{"formula": "YPb2Ge2", "sg": "P-3m1", "xc": "DFT (LDA)", "mean atomic volume [A^3/atom]": 26.1}
{"formula": "L12 Fe3Pt", "experiment": "volume = 12.97 Å³/atom (diffraction)", "xc": "EAM (force field)", "mean atomic volume [A^3/atom]": 11.9}
{"formula": "Fe3NiSb12", "sg": "R-3", "xc": "DFT-PBE", "mean atomic volume [A^3/atom]": 24.0}
{"formula": "TiCrAlC", "sg": "P3m1", "case": "-1.5% uniaxial strain parallel to [0001]", "xc": "SevenNet-0 (machine-learned potential)", "mean atomic volume [A^3/atom]": 12.4}
{"formula": "HfZr3O8", "sg": "Pmm2", "xc": "DFT-PBEsol", "mean atomic volume [A^3/atom]": 11.0}
{"formula": "Nb6PtAl", "sg": "Pm-3", "xc": "DFT-PBE", "mean atomic volume [A^3/atom]": 17.4}
{"formula": "Cu2ZnZrS4", "sg": "I-4", "xc": "revPBE", "mean atomic volume [A^3/atom]": 21.2}
{"formula": "Cd3ZnS3Se", "sg": "Pm", "case": "+1.5% uniaxial strain parallel to [010]", "xc": "Stillinger-Weber (force field)", "mean atomic volume [A^3/atom]": 24.5}
{"formula": "SrTiN2", "sg": "P4/nmm", "xc": "DFT-PBEsol", "mean atomic volume [A^3/atom]": 14.2}
{"formula": "zinc diselenide", "sg": "P-3m1", "xc": "PBE+D3(BJ)", "mean atomic volume [A^3/atom]": 19.5}
{"formula": "CsRbSiBrI5", "sg": "Imm2", "xc": "SevenNet-0 (machine-learned potential)", "mean atomic volume [A^3/atom]": 42.2}
{"formula": "Ga2B2N3Sb", "sg": "Amm2", "xc": "DFT-PBE", "mean atomic volume [A^3/atom]": 22.9}
{"formula": "Cr4VN5", "sg": "R-3m", "xc": "DFT-PBEsol", "mean atomic volume [A^3/atom]": 8.4}
{"formula": "WMoO6", "sg": "Amm2", "xc": "vdW-DF-cx", "mean atomic volume [A^3/atom]": 12.5}
{"formula": "Si3Ge5", "sg": "Pm", "xc": "DFT-PBE", "mean atomic volume [A^3/atom]": 22.6}
{"formula": "WNBr", "sg": "Cmmm", "xc": "CHGNet 0.3.0 (machine-learned potential)", "mean atomic volume [A^3/atom]": 17.5}
{"formula": "SnWO5", "sg": "I4mm", "xc": "MACE-MPA-0 (machine-learned potential)", "mean atomic volume [A^3/atom]": 19.4}
{"formula": "Ga2PAs", "sg": "P-4m2", "xc": "GFN1-xTB (tight binding)", "mean atomic volume [A^3/atom]": 23.2}
{"formula": "MgCd2ZnO4", "sg": "P3m1", "xc": "DFT-PBEsol", "mean atomic volume [A^3/atom]": 14.0}
{"formula": "Ti3IrSi4", "sg": "Pm", "case": "ε_biax = -0.5% in the (001) plane", "xc": "DFT-r2SCAN", "mean atomic volume [A^3/atom]": 14.3}
{"formula": "WMoS3Te", "sg": "P3m1", "case": "ε_biax = +3% in the (0001) plane", "xc": "DFT (LDA)", "mean atomic volume [A^3/atom]": 19.4}
{"formula": "Al2PSb", "sg": "P3m1", "xc": "DFT-PBEsol", "mean atomic volume [A^3/atom]": 24.5}
{"formula": "Bi4S3Te3", "sg": "P2/m", "xc": "PBE+D3(BJ)", "mean atomic volume [A^3/atom]": 29.6}
{"formula": "Cd2Mg2S3Te", "sg": "P3m1", "xc": "DFT-PBEsol", "mean atomic volume [A^3/atom]": 25.7}